Calculated properties

A neutral Ta interstitial in Ta2O5 (Pbam) (28-atom cell) was studied in DFT (PBEsol) (remark: doubtful), where its highest spin magnetic moment among all atomic sites equals 0.464 μB. Within DFT (PBEsol), Ru2BiTiO6 (R3, No. 146) is found to have a highest spin magnetic moment among all atomic sites of 0.470 μB. Within PBE0, a Sb substitutional on Mg in chalcopyrite SnMgAs2 (1 in 8) is found to have a highest spin magnetic moment among all atomic sites of 0.184 μB. Within PBE0, W2CuLi2O8 (P-1, No. 2) is found to have a highest spin magnetic moment among all atomic sites of 0.765 μB. In the lab, it shows an ordered moment of 0.65 μB (for Cu, at 1.5 K, by neutron diffraction, on a polycrystal). A (11-20) slab of CrNaSe2 (R-3m, No. 166) (7.4 Å film) was studied in DFT-LDA, where its highest spin magnetic moment among all atomic sites equals 3.430 μB. La4Al3FeO12 (Im-3m) was studied in DFT (PBE), where its highest spin magnetic moment among all atomic sites equals 0.891 μB and its energy of mixing ΔE_mix (reference states: LaAlO3 and LaFeO3, both in space group Pm-3m) equals 29.56 meV per atom. Ru2Sc2CaSr3O12 (R3, No. 146) was studied in DFT (PBE), where its highest spin magnetic moment among all atomic sites equals 1.947 μB and its energy of mixing ΔE_mix (reference states: Sr2ScRuO6 and Ca2ScRuO6, both in space group R-3) equals 5.031 meV per atom. Within DFT-LDA, Ge2Sn6PO15 (Pmm2, No. 25) is found to have a highest spin magnetic moment among all atomic sites of 0.281 μB. Within DFT (PBE), a (100) slab of YFeAsS (P4/nmm, No. 129) (6.7 Å film) is found to have a highest spin magnetic moment among all atomic sites of 2.164 μB. In substituting for Co (6-fold site) in Co3O4 (I41/amd) (1 in 12) was studied in SCAN, where its highest spin magnetic moment among all atomic sites equals 2.574 μB. The (100) surface of TiVO4 (Cmmm) (6.4 Å film) was studied in DFT (PBEsol), where its highest spin magnetic moment among all atomic sites equals 0.948 μB. Within RPBE+D3, a S substitutional on I in Na3Cl2I (P-3m1, No. 164) (1 in 4) is found to have a highest spin magnetic moment among all atomic sites of 0.433 μB.